Simulation summary

When Hf4N6NbZr (P3m1) (ε_biax = -3% in the (0001) plane) is calculated with DFT-r2SCAN, the out-of-plane strain normal to (0001) is 2.645 %.
When Ag2Ge3La2O10 (I4/mmm) is calculated with MACE-MPA-0+D3(BJ) (machine-learned potential), the cell volume per atom is 12.2 Å³ per atom.
In the lab, Mo3TlTe3 (P63/m) shows a volume of 25.20 Å³/atom (diffraction). When Mo3TlTe3 (P63/m) is calculated with PET-MAD-S 1.6 (machine-learned potential), the cell volume per atom is 26.9 Å³ per atom.
When Ag3CuAu2Sn2 (Amm2) is calculated with DFT-PBE (remark: doubtful: it includes the strain energy of another functional's geometry), the formation enthalpy is 0.00 eV/atom.
We ran PET-OMat-S (machine-learned potential) on GaInN5Sc3 (Cm) (ε_biax = -2.4% in the (001) plane) and found that its strain energy is 14.62 meV per atom and its mean biaxial stress (tension positive) is -8.787 GPa.
When CoPtSi2 (P4/mmm) is calculated with DFT-PBEsol, the formation enthalpy is -0.37 eV/atom.
We ran DFT-PBEsol on Ge5Si9 (R3m) and found that its electron band mass is 0.26 m0.
We ran MACE-MPA-0+D3(BJ) (machine-learned potential) on AgMgO4P (Cmcm) (remark: without LO-TO splitting) and found that its highest optical phonon frequency at Γ is 1046 cm^-1.